1. GeSnC (I4₁md): DFT-PBEsol (remark: doubtful: it relaxed to a cell whose proportions differ from the given one's by over 8%) cell volume per atom 18.3 A^3/atom
2. W₂Mo₂Ni (P1): MS-PBEl DOS within ~0.2 eV of E_F 0.927 states/eV per atom
3. Mn₄FePtNi₄ (P4mm), +1.6% biaxial strain in the (001) plane, other dimensions held: HISS magnetic moment per atom 2.37 Bohr magnetons per atom
4. TiHf2TaSi4 (Pmmm), +1.5% uniaxial strain along [100]: optB88-vdW computed band-gap energy 0.00 eV
5. Sn13C (I-4m2), at 4 GPa: DFT-r2SCAN a-axis lattice constant 4.382 angstrom, lattice constant c 43.71 angstrom, mass per unit volume 6.155 g/cm3, average nearest-neighbor distance ⟨d_NN⟩ 2.667 angstrom, minimum first-shell distance around Sn 2.389 angstrom, longest Sn–neighbour distance in the first coordination sphere 2.764 angstrom
6. V3CdN2 (P63/mmc): DFT-r2SCAN ΔE_f -0.84 eV atom⁻¹
7. PtGe (P63/mmc): OFR2 cell volume per atom 16.9 A^3/atom [expt.: PtGe (Pnma): volume = 16.14 Å³/atom (diffraction)]
8. Hf₃Pt₂NiSi₃ (P3m1): DFT-HSE06 (remark: doubtful: it includes the strain energy of another functional's geometry) ΔE_f -1.07 eV atom⁻¹